Simulation summary

With PBE+D3(BJ), we obtain for MoWSe4 in P-6m2 a volume per atom of 20 Å^3/atom. With r²SCAN, we obtain for pentlandite nonacobalt octasulfide ((110) biaxial strain, ε = -1.5%) a volume per atom of 13 Å^3/atom. When unstrained Co9S8 (Fm-3m) is measured, the volume is 14.39 Å³/atom (diffraction). With PET-OMat-S (machine-learned potential), we obtain for SrCaMg4 in P63mc (-4.5% biaxial strain in the (0001) plane) a volume per atom of 28 Å^3/atom. With PBE, we obtain for elemental silver a volume per atom of 18 Å^3/atom. In the lab, it shows a volume of 17.05 Å³/atom (293 K, diffraction). Calculations on B2 nickel monoaluminide ((111) biaxial strain, ε = -1.6%) with PET-OMat-S (machine-learned potential) yield a volume per atom of 12 Å^3/atom. In the lab, unstrained NiAl (Pm-3m) shows a volume of 11.96 Å³/atom (diffraction). With PBE, we obtain for CoMo$_2$Ni in Pmmm a volume per atom of 13 Å^3/atom. With r²SCAN, we obtain for NbO$_4$Ta in Pmmm a volume per atom of 12 Å^3/atom. With MACE-MPA-0 (machine-learned potential), we obtain for CoAg in R-3m (at 6 GPa) a volume per atom of 14 Å^3/atom. Calculations on BaHfO$_6$SrTi in Pmmm (+0.75% uniaxial strain parallel to [001]) with PBEsol yield a volume per atom of 13 Å^3/atom. With r²SCAN+rVV10, we obtain for C$_2$CaGa$_2$ in P2/m a volume per atom of 15 Å^3/atom. Calculations on InN$_2$Sc in C2/m ((001) biaxial strain, ε = +2%) with PET-MAD-S 1.6 (machine-learned potential) yield a volume per atom of 12 Å^3/atom. Calculations on β-HgS in F-43m with LAK yield a volume per atom of 28 Å^3/atom. Experiment gives HgS (F-43m) a volume of 25.05 Å³/atom (diffraction). With PBE, we obtain for AlAsGa$_3$Sb$_3$ in P3m1 ((10$\bar{1}$0) biaxial strain, ε = +2%) a volume per atom of 29 Å^3/atom. With MEAM (force field), we obtain for Fe$_{13}$Mn$_3$ in P4/mmm ((001) biaxial strain, ε = -1.5%) a volume per atom of 12 Å^3/atom. With PET-OMat-S (machine-learned potential), we obtain for WS3 in P6/mmm a volume per atom of 28 Å^3/atom. Calculations on AlN$_2$Y in Pmmn with MACE-MPA-0 (machine-learned potential) yield a volume per atom of 12 Å^3/atom.